First-principles data

| Compound | Symmetry | Case | Method | Remark | Result | lab value |
|---|---|---|---|---|---|---|
| HfTiP | P31m | Zr substituting for Hf, 1 in 9 | r2SCAN | - | lattice constant a 6.778 Å; lattice constant c 3.628 Å; mean distance from the doped site to its 11 nearest neighbours 2.891 Å; change in volume per atom 0.294 % | - |
| cubic KTaO3 | - | point defect Ru(Ta), 1/8 substitution | r2SCAN | - | lattice constant a 3.978 Å; mean distance from the doped site to its 6 nearest neighbours 1.972 Å; change in volume per atom -0.895 % | - |
| PtSSe | - | point defect I(Se) in a sheet, 1/12 substitution | r2SCAN | - | lattice constant a 3.626 Å; height between the outermost atoms 3.122 Å; mean distance from the doped site to its 3 nearest neighbours 2.797 Å; change in area per atom 0.341 % | - |
| BaB2SnO6 | R-3 | point defect Bi(Sn), 1/4 substitution | r2SCAN | - | lattice constant a 5.079 Å; lattice constant c 17.84 Å; mean distance from the doped site to its 6 nearest neighbours 2.223 Å; change in volume per atom 2.704 % | - |
| MgGeP2O8 | C2/m | - | r2SCAN | - | lattice constant a 7.676 Å; lattice constant b 5.141 Å; lattice constant c 6.362 Å | - |
| Au3CuSn4 | P-3m1 | Sb substituting for Sn (site 1 of 4), 1 in 24 | r2SCAN | - | lattice constant a 4.311 Å; lattice constant c 21.74 Å; mean distance from the doped site to its 6 nearest neighbours 2.817 Å; change in volume per atom 0.241 % | - |
| Y3Pd2Zn | P-3m1 | - | r2SCAN | - | lattice constant a 4.975 Å; lattice constant c 12.21 Å | - |
| CoGaGe | Pnma | point defect As(Ge), doped with 25% arsenic | r2SCAN | - | lattice constant a 7.832 Å; lattice constant b 3.991 Å; lattice constant c 5.555 Å; mean distance from the doped site to its 10 nearest neighbours 2.663 Å; change in volume per atom 0.789 % | - |
| Mg3NiO4 | Pm-3m | - | r2SCAN | - | lattice constant a 4.188 Å | - |
| BaGa4Al3 | P4/mmm | - | r2SCAN | - | lattice constant a 4.715 Å; lattice constant c 7.761 Å | - |
| YPd5Al | P4/mmm | point defect Ni(Pd) (12-fold site), 1/20 substitution | r2SCAN | - | lattice constant a 4.076 Å; lattice constant c 7.012 Å; mean distance from the doped site to its 12 nearest neighbours 2.865 Å; change in volume per atom -0.769 % | - |
| SrB6 | Pm-3m | point defect Na(Sr), 1/8 substitution | r2SCAN | - | lattice constant a 4.185 Å; mean distance from the doped site to its 24 nearest neighbours 3.072 Å; change in volume per atom -0.354 % | - |
| Ru2B3 | P63/mmc | - | r2SCAN | - | lattice constant a 2.909 Å; lattice constant c 12.78 Å | a = 2.905, c = 12.816 Å (neutron powder diffraction) |
| CrIr5RhPd | P4/mmm | - | r2SCAN | - | lattice constant a 3.829 Å; lattice constant c 7.681 Å; density 18.03 g/cm³; mean distance to the nearest neighbour 2.682 Å; mean distance from Rh to its 12 nearest neighbours 2.685 Å; mean distance from Ir to its 12 nearest neighbours 2.715 Å | - |
| Cu2InAlTe4 | I-42m | - | HSE06 | - | lattice constant a 6.141 Å; lattice constant c 12.32 Å | - |
| 1T'-TaTe2 | C2/m | point defect Sn(Te) (site 1 of 3), doped with 5.56% tin | r2SCAN+D3(BJ) | - | lattice constant a 14.73 Å; lattice constant b 3.644 Å; lattice constant c 9.387 Å; mean distance from the doped site to its 3 nearest neighbours 2.889 Å; change in volume per atom -1.468 % | - |
| W3Mo3Al2 | R32 | - | r2SCAN | - | lattice constant a 7.012 Å; lattice constant c 8.587 Å | - |
| Hf2Zr4CN5 | Pmmm | point defect O(N) (site 1 of 3), 1/20 substitution | r2SCAN | - | lattice constant a 3.247 Å; lattice constant b 4.583 Å; lattice constant c 9.748 Å; mean distance from the doped site to its 6 nearest neighbours 2.380 Å; change in volume per atom 0.112 % | - |
| perovskite LaVO3 | Pnma | point defect Ce(V), 1/8 substitution | PBEsol | not the ground state | lattice constant a 5.616 Å; lattice constant b 7.879 Å; lattice constant c 5.551 Å; mean distance from the doped site to its 6 nearest neighbours 2.191 Å; change in volume per atom 4.779 % | - |
| C49 TiSi2 | - | point defect Cd(Si) (12-fold site), 1/20 substitution | r2SCAN | - | lattice constant a 3.551 Å; lattice constant b 13.58 Å; lattice constant c 3.603 Å; mean distance from the doped site to its 12 nearest neighbours 2.821 Å; change in volume per atom 2.043 % | - |
| anticotunnite Li2O | - | point defect Ni(Li) (3-fold site), 1/32 substitution | HSE06 | - | lattice constant a 5.070 Å; lattice constant b 3.069 Å; lattice constant c 5.882 Å; mean distance from the doped site to its 3 nearest neighbours 2.169 Å; change in volume per atom 1.142 % | - |
| Ag2CdSiS2Se2 | Fmm2 | point defect P(S), 1/8 substitution | r2SCAN | - | lattice constant a 7.940 Å; lattice constant b 8.141 Å; lattice constant c 11.84 Å; mean distance from the doped site to its nearest neighbour 2.204 Å; change in volume per atom -0.087 % | - |
| MgNbIrNi | F-43m | - | r2SCAN | - | lattice constant a 6.190 Å | - |
| La2Au4Ga3Al | C222 | - | r2SCAN | - | lattice constant a 6.290 Å; lattice constant b 6.321 Å; lattice constant c 10.47 Å | - |
| Y2V2O7 | C2/m | - | r2SCAN | - | lattice constant a 6.689 Å; lattice constant b 9.394 Å; lattice constant c 5.130 Å; density 4.109 g/cm³; mean distance to the nearest neighbour 1.869 Å; β of the conventional cell 100.9 ° | - |
| FePt2Ni | P4/mmm | point defect Cd(Fe), 1/8 substitution | r2SCAN | - | lattice constant a 3.869 Å; lattice constant c 3.665 Å; mean distance from the doped site to its 12 nearest neighbours 2.760 Å; change in volume per atom 1.357 % | - |
| SrMg2Pt | R3m | point defect Fe(Pt), 1/8 substitution | r2SCAN | - | lattice constant a 4.660 Å; lattice constant c 16.97 Å; mean distance from the doped site to its 7 nearest neighbours 2.892 Å; change in volume per atom 0.826 % | - |
| In2Ga2SSe3 | P3m1 | point defect Mn(In) (next to 1 In and 3 S), 1/8 substitution | r2SCAN+D3(BJ) | - | lattice constant a 3.854 Å; lattice constant c 16.20 Å; mean distance from the doped site to its 4 nearest neighbours 2.460 Å; change in volume per atom -1.177 % | - |
| Nb10Mo | C2/m | - | r2SCAN | - | lattice constant a 13.47 Å; lattice constant b 4.644 Å; lattice constant c 7.194 Å; density 8.715 g/cm³; mean distance to the nearest neighbour 2.801 Å; β of the conventional cell 119.8 ° | - |
| Ga3As2Sb | Cmc21 | - | HSE06 | - | lattice constant a 4.118 Å; lattice constant b 21.38 Å; lattice constant c 6.774 Å; density 5.356 g/cm³; mean distance to the nearest neighbour 2.490 Å; shortest distance between two atoms 2.463 Å | - |
| TiAu9 | C2/m | point defect Cd(Au) (site 2 of 5), 1/27 substitution | r2SCAN | - | lattice constant a 9.134 Å; lattice constant b 4.053 Å; lattice constant c 9.388 Å; mean distance from the doped site to its 12 nearest neighbours 2.927 Å; change in volume per atom 0.347 % | - |
| IrRhCo2 | I-4m2 | - | r2SCAN | - | lattice constant a 3.693 Å; lattice constant c 7.385 Å | - |